Al3Co2Nb3 (P-62m, #189) | GGA-PBEsol | magnetic moment per atom 0.21 μ_B/atom
InTlHf2Sc4 (P4/mmm, #123), (001)-plane biaxial strain: +0.75% | GGA-PBEsol | N(E) within ~0.4 eV of E_F 1.002 states/eV per atom | E_strained − E_unstrained 0.717 meV/atom | average in-plane stress (tensile positive) 0.582 GPa
Ag2SiSeTe2 (Cmc2_1, #36), (100)-plane biaxial strain: -0.8% | PBE0 | calculated lowest direct band-gap energy E_dir 2.150 eV
InFeMn6O2 (Fm-3m, #225), -3.6% equibiaxial strain in (001), other strain components zero | r²SCAN | average nearest-neighbour interatomic distance 2.154 Å | minimum first-shell distance around In 2.794 Å | largest In–ligand distance in the first coordination shell 2.847 Å
Cr3Nb5 (P4/mmm, #123) | r²SCAN | N(E) within ~0.2 eV of E_F 0.998 states/eV per atom
Ag2SiO3 (P2_12_12_1, #19), (001)-plane biaxial strain: -0.75% | GGA-PBEsol | m_h* (harmonic average over directions) 1.705 m0 | E_strained − E_unstrained 0.372 meV/atom | average in-plane stress (tensile positive) -0.502 GPa
W4Mn3 (R-3m) | HSE (remark: doubtful: it includes the strain energy of another functional's geometry) | formation energy from the elements 0.41 eV per atom
FeSi2 (P6/mmm, #191) | r²SCAN | N(E) within ~0.2 eV of E_F 0.460 states/eV per atom | average Fermi velocity 5.971 10⁵ m/s | degree of spin polarisation around E_F -34.52 % | maximum site-projected spin moment 2.802 μB | energy relative to the Cmce phase 627.7 meV/atom
ScLuSi (I4/mmm, #139), (001)-plane biaxial strain: -2% | DFT-LDA | N(E) within ~0.2 eV of E_F 1.306 states/eV per atom
ZnRu2V (Fm-3m, #225) | HSEsol | mean atomic volume 12.8 Å³ per atom
AlMnNb (P6_3/mmc, #194) | DFT-LDA | formation energy from the elements -0.12 eV per atom
Co5NbTi4 (P4/mmm, #123), at a pressure of 16 GPa | GGA-PBEsol | cell parameter a 2.815 Å | cell parameter along the c axis 15.04 Å | ρ 8.065 g/cm3 | average nearest-neighbour interatomic distance 2.461 Å | minimum first-shell distance around Ti 2.400 Å | largest Ti–ligand distance in the first coordination shell 2.949 Å
cinnabar (HgS) (P3_221, #154), at a pressure of 1.5 GPa | TPSS | calculated band gap E_g 1.39 eV [expt.: HgS (P3221) at ambient pressure: band gap = 2.0 eV]
C10H10Br4N2Pt (C2/m, #12), +1.5% [001]/[010] shear strain | RS-DDH+SOC | calculated band gap E_g 2.35 eV
AlAsSSe3 (P1, #1), uniaxial [010] strain of +0.8% | OFR2 | mean atomic volume 25.9 Å³ per atom
AlIn4P4As (R3m, #160) | HSE | mean atomic volume 25.1 Å³ per atom
SnK2SeTe (P2_1/m, #11) | optB88-vdW (remark: doubtful: it includes the strain energy of another functional's geometry) | formation energy from the elements -0.92 eV per atom
Nb2Mg3O8 (C2/m, #12), -3% axial strain along [100] at fixed cross-section | r²SCAN | average nearest-neighbour interatomic distance 1.893 Å | minimum first-shell distance around Mg 2.040 Å | largest Mg–ligand distance in the first coordination shell 2.077 Å
CO2-III (Cmce), +2.4% uniaxial strain along [100] | HSE06+D3 | calculated band gap E_g 8.34 eV
Pt5Co (P4/mmm, #123) | DFT-LDA | mean atomic volume 14.1 Å³ per atom
C2H3InClN (P21/m), at 0.5 GPa | rVV10 (remark: doubtful: the gap is so narrow that the bands may be crossed or inverted) | calculated band gap E_g 0.14 eV
MgMoN2 (P63/mmc) | GGA-PBEsol | electron effective mass 0.60 m0
Fr2NaLiTe2 (P-4m2) | GGA-PBEsol | cell parameter a 5.175 Å | cell parameter along the c axis 8.462 Å | ρ 5.357 g/cm3 | average nearest-neighbour interatomic distance 3.319 Å
TaAu5 (P-62m) | HSE | calculated band gap E_g 0.00 eV